Compound & Symmetry & Case & Functional & Remark & Result & measured \\
\hline
Ti3Si5C8 & P3m1 & - & AM05 & - & theoretical widest gap near the Fermi level 0.671 eV; theoretical gap between filled and empty levels 0.671 eV & - \\
Mg2Cd2ZnTe5 & Cm & - & r²SCAN+D3(BJ)-ATM & - & theoretical widest gap near the Fermi level 1.605 eV; theoretical gap between filled and empty levels 1.605 eV & - \\
monoclinic Pb3Cd5S6Te2 & Cm & neutral lead monovacancy (next to 1 S and 3 Te), 32 atoms per supercell & HSE06 & - & theoretical widest gap near the Fermi level 1.432 eV; theoretical gap between filled and empty levels 1.432 eV & - \\
monoclinic Na2MnSiO4 & Pc & lithium replacing sodium (site 1 of 2), sublattice concentration 1/8 & HSE06 & - & theoretical widest gap near the Fermi level 3.630 eV; theoretical gap between filled and empty levels 3.630 eV; net spin moment of the cell 20 μB; largest spin moment on one atom 4.521 μB & - \\
zero-dimensional perovskite Cs4PbBr6 & R-3c & Ga substituting for Pb, 1 in 4 & PBEsol & - & theoretical widest gap near the Fermi level 2.047 eV; theoretical gap between filled and empty levels 0.287 eV & undoped Cs4PbBr6 (R-3c): optical gap 3.6 eV (powder, 295 K, diffuse reflectance) \\
trigonal RbNiInCl6 & P312 & - & RS-DDH & - & theoretical widest gap near the Fermi level 6.120 eV; theoretical gap between filled and empty levels 6.120 eV; largest spin moment on one atom 1.720 μB & - \\
Rb4HCl2Br & P2/m & neutral Rb vacancy (next to 2 Br, 3 Cl and 1 H), 32-atom cell & r²SCAN+D3(BJ)-ATM & - & theoretical widest gap near the Fermi level 4.264 eV; theoretical gap between filled and empty levels 0.000 eV & - \\
monoclinic Sc2GaAlN4 & Cm & boron replacing aluminum, sublattice concentration 1/4 & r²SCAN0 & - & theoretical widest gap near the Fermi level 4.272 eV; theoretical gap between filled and empty levels 4.272 eV & - \\
cubic Ag3VSe4 & P-43m & neutral vanadium on the silver site, 32 atoms per supercell & MGGAC & - & theoretical widest gap near the Fermi level 0.265 eV; theoretical gap between filled and empty levels 0.000 eV & - \\
rhombohedral Bi2Se3 & R-3m & carbon replacing selenium (3-fold site), with 8.33% carbon & HSE06+D3(BJ) & doubtful: the moment doesn't fit the electron count, so bands are partly filled on this k-mesh & theoretical widest gap near the Fermi level 0.495 eV; theoretical gap between filled and empty levels 0.000 eV; net spin moment of the cell 0.750 μB; largest spin moment on one atom 0.418 μB & undoped Bi2Se3 (R-3m): band gap 0.3 eV (298 K) \\
rhombohedral CuHfNS & R-3m & selenium replacing sulfur, sublattice concentration 1/8 & HSE06 & - & theoretical widest gap near the Fermi level 1.758 eV; theoretical gap between filled and empty levels 1.758 eV & - \\
monoclinic AsOF & P2_1 & - & HSE06+D3(BJ) & - & theoretical widest gap near the Fermi level 5.391 eV; theoretical gap between filled and empty levels 5.391 eV & - \\
Cu2MoBr6 & - & sheet & HSE06 & - & theoretical widest gap near the Fermi level 0.713 eV; theoretical gap between filled and empty levels 0.615 eV; largest spin moment on one atom 1.689 μB & - \\
monoclinic Sc7GaN8 & C2/m & - & r²SCAN & - & theoretical widest gap near the Fermi level 0.616 eV; theoretical gap between filled and empty levels 0.616 eV & - \\
Ti2Pt2GeSi & R3m & Hf substituting for Ti (site 1 of 4), 8.33% Hf & HSE06 & - & theoretical widest gap near the Fermi level 1.687 eV; theoretical gap between filled and empty levels 1.687 eV & - \\
orthorhombic HfTi3O8 & Immm & - & HSE06 & - & theoretical widest gap near the Fermi level 3.574 eV; theoretical gap between filled and empty levels 3.574 eV & - \\